Benchmark for C14H12O8S4 (P-1)

### Volume
| source | value | notes |
|---|---|---|
| r2SCAN+D4 | 11.13 Å³/atom | calculated |
| r2SCAN+D3(BJ) | 11.04 Å³/atom | calculated |
| PET-OMat-S+D3(BJ) (machine-learned potential) | 11.16 Å³/atom | calculated |
| HSE06+D3 | 11.51 Å³/atom | calculated |
| rVV10 | 11.01 Å³/atom | calculated |
| r2SCAN+rVV10 | 10.86 Å³/atom | calculated |
| PET-OMAD-S+D3(BJ) (machine-learned potential) | 10.61 Å³/atom | calculated |
| expt. | 11.43 Å³/atom | 100 K, diffraction |